{"compound": "Ir₆Hf₂C", "space_group": "Fm3̄m", "method": "PBEsol", "volume [Å³/atom]": 14.2}
{"compound": "ordered Zr₁.₅Ti₀.₅NbN₃", "space_group": "P3m1", "method": "PBEsol", "remark": "doubtful", "resistivity from phonons at 300 K (in the basal plane) [μΩ cm]": 80.81, "resistivity from phonons at 300 K (along c) [μΩ cm]": 49.97, "electron-phonon coupling constant λ": 0.335, "electrons' mean free path at 300 K [nm]": 5.766}
{"compound": "ordered CdS₀.₆Se₀.₄", "space_group": "I4̄m2", "system": "ε = +2% along [001], all other strain components zero", "method": "SevenNet-l3i5 (machine-learned potential)", "energy relative to the unstrained cell [meV/atom]": 2.071, "uniaxial stress, positive in tension [GPa]": 1.196}
{"compound": "CuAu-ordered GaAlN2", "space_group": "P-4m2", "method": "WC", "volume [Å³/atom]": 11.0}
{"compound": "RuLaSrBaO₆", "space_group": "R3", "system": "ε_[112̄0] = +3%, uniaxial", "method": "r2SCAN", "remark": "not the ground state", "volume [Å³/atom]": 15.4}
{"compound": "tetragonal YPO₄", "method": "PBEsol", "lowest optical phonon at the zone centre (negative if imaginary) [cm⁻¹]": 111.4, "mean lattice thermal conductivity at 300 K [W/(m K)]": 15.72, "lattice thermal conductivity across the c axis at 300 K [W/(m K)]": 13.48, "lattice thermal conductivity along the c axis at 300 K [W/(m K)]": 20.19, "mean lattice thermal conductivity at 300 K with a single isotope of each element [W/(m K)]": 15.74, "lab value": "thermal conductivity = 12.02 W/(m K) (polycrystal, 98% dense, 293 K, from thermal diffusivity and specific heat)"}
{"compound": "α-AgGaO2", "space_group": "R-3m", "method": "WC", "onset of strong absorption (10 per μm) [eV]": 2.848, "reflectance at 589 nm [%]": 22.77, "refractive index at 589 nm": 2.825, "extinction coefficient at 589 nm": 0.015, "refractive index at 193 nm": 1.319, "extinction coefficient at 193 nm": 0.676}
{"compound": "ordered In₀.₅Al₀.₅Sb₀.₂₅As₀.₇₅", "space_group": "P4̄m2", "system": "ε_[001] = +0.75%, uniaxial", "method": "MACE-MPA-0 (machine-learned potential)", "volume [Å³/atom]": 27.7}
{"compound": "Mg₅SrAs₄", "space_group": "P3̄m1", "method": "PBEsol", "hole mass (harmonic mean over directions) [m_e]": 0.199, "shear modulus (Hill average) [GPa]": 29.66, "Young's modulus (Hill average) [GPa]": 75.16, "elastic constant C11 [GPa]": 97.50, "elastic constant C12 [GPa]": 43.30}
{"compound": "AuF2", "space_group": "Cmce", "system": "-1% uniaxial strain along [001]", "method": "rVV10", "remark": "without LO-TO splitting", "highest zone-center phonon frequency [cm-1]": 454}
{"compound": "Zr2O", "space_group": "P-31m", "method": "rev-vdW-DF2", "remark": "doubtful: it includes the strain energy of another functional's geometry", "formation energy [eV/atom]": -1.99}
{"compound": "VNb2", "space_group": "P-3m1", "method": "PBEsol", "lowest optical phonon at the zone centre (negative if imaginary) [cm⁻¹]": 130.7, "resistivity from phonons at 300 K (in the basal plane) [μΩ cm]": 32.27, "resistivity from phonons at 300 K (along c) [μΩ cm]": 29.05, "electron-phonon coupling constant λ": 1.335, "electrons' mean free path at 300 K [nm]": 1.823}
{"compound": "L12 Co₃V", "method": "PBEsol", "lowest optical phonon at the zone centre (negative if imaginary) [cm⁻¹]": 210.5}
{"compound": "VW₂Ti₃", "space_group": "P4/mmm", "method": "SevenNet-0 (machine-learned potential)", "remark": "not the ground state", "elastic constant C44 [GPa]": 19.78, "Poisson's ratio (Hill average)": 0.422, "longitudinal speed of sound in a polycrystal [km/s]": 4.618, "transverse speed of sound in a polycrystal [km/s]": 1.693, "elastic Debye temperature [K]": 228.8}
{"compound": "B33 NiTi", "space_group": "Cmcm", "system": "-1.5% biaxial strain in the (001) plane", "method": "HSEsol", "calculated band gap [eV]": 0.00, "lab value": "unstrained NiTi (phase not stated): band gap = 0 eV (metallic, no gap)"}
{"compound": "Ta3Rh", "space_group": "Pm-3n", "method": "MACE-MPA-0 (machine-learned potential)", "formation energy [eV/atom]": -0.32}
{"compound": "NiIrMnV", "space_group": "Pmmm", "system": "ε = +2% along [100], all other strain components zero", "method": "r²SCAN+rVV10", "remark": "doubtful", "net magnetic moment [μB/atom]": 0.60}
{"compound": "Nb₂TaC₂", "space_group": "Immm", "method": "HISS+SOC", "density of states within about 0.2 eV of the Fermi level [states/eV per atom]": 0.257}
{"compound": "PdRb₂C₂", "space_group": "P3̄m1", "method": "r2SCAN", "calculated smallest direct gap [eV]": 1.685, "lab value": "smallest direct gap = 2.77 eV (powder, diffuse reflectance)"}
{"compound": "AuLiCl₂", "space_group": "I4̄2d", "system": "lattice parameters set to LiAgCl₂ values", "method": "PBEsol", "lowest optical phonon at the zone centre (negative if imaginary) [cm⁻¹]": -64.92}
{"compound": "ZnIrMg", "space_group": "Imma", "method": "r2SCAN", "electron-phonon coupling constant λ": 0.385, "electrons' mean free path at 300 K [nm]": 7.122}
{"compound": "InBaN", "space_group": "P4/nmm", "method": "HSE06", "formation energy [eV/atom]": -0.33}
{"compound": "ZrSeS₄", "space_group": "P2/m", "method": "r2SCAN", "remark": "doubtful: it includes the strain energy of another functional's geometry", "formation energy [eV/atom]": -0.71}
{"compound": "CuAuTa", "space_group": "P6̄m2", "method": "MACE-MPA-0 (machine-learned potential)", "bulk modulus [GPa]": 229}
{"compound": "CdKSbBrCl₅", "space_group": "P1", "method": "PBEsol", "shear modulus (Hill average) [GPa]": 5.26, "Young's modulus (Hill average) [GPa]": 14.05, "highest zone-centre vibration of the computed cell [cm⁻¹]": 237.7, "energy of mixing from KCdSbCl6 and KCdSbBr6 in the P312 structure [meV/atom]": 0.096, "Poisson's ratio (Hill average)": 0.335, "longitudinal speed of sound in a polycrystal [km/s]": 2.601}
{"compound": "ordered SrSn₂Te₂.₅S₀.₅", "space_group": "C2/m", "method": "AM05", "calculated band gap [eV]": 0.48}
{"compound": "ordered Rb₁.₅K₀.₅S", "space_group": "P4̄m2", "method": "r2SCAN", "hole mass (harmonic mean over directions) [m_e]": 2.780}
{"compound": "ZnAlGaSe2STe", "space_group": "P1", "method": "r2SCAN", "formation energy [eV/atom]": -0.81}
{"compound": "ordered Ba₀.₅Sr₀.₅Rh₂GeAs", "space_group": "Amm2", "method": "r2SCAN", "mean distance from Sr to its 20 nearest neighbours [Å]": 3.660}
{"compound": "Al₈Sc₃Ba", "space_group": "P3m1", "method": "SCAN", "density of states within about 0.4 eV of the Fermi level [states/eV per atom]": 0.555}
{"compound": "SnCdS₂", "space_group": "C2/m", "system": "-1.2% isotropic strain within the (001) plane", "method": "r2SCAN", "lattice constant a [Å]": 13.02, "lattice constant b [Å]": 3.944, "lattice constant c [Å]": 7.008, "density [g/cm³]": 5.532, "mean distance to the nearest neighbour [Å]": 2.748, "shortest distance from Sn to its first shell of neighbours [Å]": 2.809}
{"compound": "CrMoV₂", "space_group": "Fm3̄m", "system": "ε_[110] = +0.75%, uniaxial", "method": "HISS", "remark": "without LO-TO splitting", "highest zone-center phonon frequency [cm-1]": 344}